Formula, Space group, System, lab value, Method, Remark, Result
HfSn3Se8, I-42m, -0.75% biaxial strain in the (001) plane, -, DFT-PBEsol, -, cell parameter a 6.346 angstrom; c 14.76 angstrom; calculated density 6.516 g cm⁻³; mean NN distance 2.629 angstrom; shortest Se nearest-neighbour distance 2.577 angstrom; largest Se–ligand distance in the first coordination shell 3.093 angstrom
MnO2, Fm-3m, -, "MnO2 (phase not stated): formation enthalpy -520 kJ/mol, or -1.796 eV/atom (298 K)", DFT-PBE, -, formation energy -1.24 eV/atom
orthorhombic GeS, -, "ε_biax = +3% in the (100) plane, all other strains zero", "unstrained GeS (orthorhombic layered, Pnma): hole mass 1.59 m_e (along b, 77 K, ARPES)", DFT-PBEsol, doubtful, hole conductivity effective mass (directional harmonic mean) 0.550 m_e
GaInN2, R3m, -, "In0.5Ga0.5N (alloy, wurtzite, P63mc): band gap 1.75 eV (film, 295 K, optical absorption)", optB88-vdW, doubtful: the gap is so narrow that the bands may be crossed or inverted, calculated band gap E_g 0.08 eV
TiRu, Pm-3m, lattice parameters set to RuZr values, -, PBE+SOC, -, "near-Fermi-level density of states (DOS, window half-width ≈ 0.2 eV) 0.287 states/eV per atom; mean Fermi velocity ⟨v_F⟩ 5.168 10⁵ m/s"
LiZn, P4/mmm, -, -, DFT-PBE, without LO-TO splitting, top zone-centre optical mode 330 cm-1
SnAl2SrO6, P4/mmm, -, -, rigid-ion Morse (force field), without LO-TO splitting, top zone-centre optical mode 849 cm-1
BiSb3Se2Te4, Cm, -, -, PBE+D3(BJ), doubtful: it includes the strain energy of another functional's geometry, formation energy -0.19 eV/atom
Al2O3, R3m, -2% equibiaxial strain in (0001), -, rigid-ion Morse (force field), -, strain energy per atom 12.78 meV per atom; average of the two in-plane principal stresses (tension taken as positive) -12.11 GPa
Sc2S2Se, I-4m2, at 6 GPa, -, PW91, -, calculated minimum vertical band gap 0.458 eV
1T-TiSe2, P-3m1, +0.8% biaxial strain in the (0001) plane, -, DFT (LDA), without LO-TO splitting, top zone-centre optical mode 301 cm-1
BiPtLu, F-43m, lattice parameters set to LaPtBi values, -, DFT-r2SCAN, -, "near-Fermi-level density of states (DOS, window half-width ≈ 0.2 eV) 0.116 states/eV per atom"
TiZrO4, Pmn2_1, +3% [100] uniaxial strain, "unstrained TiZrO4 (alloy, Pbcn): band gap 3.65 eV (diffuse reflectance at room temperature)", DFT-PBEsol, -, calculated minimum vertical band gap 3.159 eV
Hf2SnCaO6, P4/mmm, -, -, DFT-r2SCAN, -, volume 13.6 Å3/atom
Mo3Hf2N5, I4/mmm, -, -, DFT (LDA), -, volume 10.4 Å3/atom
SnTiS4, P3m1, -, -, GLLB-SC, -, hole conductivity effective mass (directional harmonic mean) 0.818 m_e
Sb2O5, P2_1/c, -0.8% equibiaxial strain in (100), -, DFT-r2SCAN, -, strain energy per atom 1.533 meV per atom; average of the two in-plane principal stresses (tension taken as positive) -2.696 GPa
monoclinic NaOH, P2_1/m, -, -, DFT-PBEsol, -, minimum nearest-neighbour distance for Na 2.314 angstrom
MgZnO2, R-3m, +1% uniaxial strain along [0001], -, DFT-PBEsol, -, "lowest q = 0 optical phonon frequency ν_opt (minus sign if imaginary) 103.4 cm-1; average high-frequency dielectric constant 4.122; n_avg (long-wavelength limit, mean over directions) 2.030; birefringence (n_e − n_o) -0.033"
SnGeSi2O8, Pm, -, -, GW (G0W0 from PBE), -, calculated minimum vertical band gap 4.156 eV
PdPtSi2, Pmn2_1, +1% [010] uniaxial strain, -, DFT-PBE, -, "near-Fermi-level density of states (DOS, window half-width ≈ 0.2 eV) 0.242 states/eV per atom; strain energy per atom 0.945 meV per atom; uniaxial normal stress (compression negative) 1.814 GPa"
NiPdCoSi6, P3m1, -, -, revTPSS, doubtful: it includes the strain energy of another functional's geometry, formation energy -0.41 eV/atom
Pt3Cd3Sn2, Pm, "+3% uniaxial strain along [001], other dimensions held", -, PET-OMAD-S (machine-learned potential), -, strain energy per atom 4.708 meV per atom; uniaxial normal stress (compression negative) 2.557 GPa
Cu2AgCo2, R-3m, -, -, MACE-MPA-0 (machine-learned potential), without LO-TO splitting, top zone-centre optical mode 228 cm-1
Pd6GeSi2, P-6, -3% equibiaxial strain in (0001), -, DFT-PBEsol, -, volume 14.2 Å3/atom
WTe2, -, atomically thin sheet, -, DFT-HSE06, -, IP 5.01 eV
Co3RuSi8, C2/m, -, -, r²SCAN+rVV10, -, formation energy -0.38 eV/atom
CdI2-type HfSe2, -, -1.5% equibiaxial strain in (0001), -, CHGNet 0.3.0+D3(BJ) (machine-learned potential), -, volume 23.5 Å3/atom
Tl2SiF6, Fm-3m, -1% equibiaxial strain in (111), -, DFT-PBEsol, doubtful, static dielectric constant ε_0 13.9
HgCd4Se5, P3m1, +2.4% equibiaxial strain in (0001), -, DFT-r2SCAN, -, calculated band gap E_g 0.38 eV
Ag8NaK3, P3m1, -, -, PET-OMat-S (machine-learned potential), -, volume 24.2 Å3/atom
Ga2CS, R3m, -, -, vdW-DF2, -, formation energy -0.14 eV/atom